ZrMo2O8 in P-3m1, at 6 GPa by rev-vdW-DF2 => atomic volume 12.6 Å³/atom; vs experiment: ZrMo2O8 (C2/c) at ambient pressure: volume = 13.00 Å³/atom (diffraction)
Pb6Se5 in C2/m by MACE-MPA-0 (machine-learned potential) => atomic volume 30.9 Å³/atom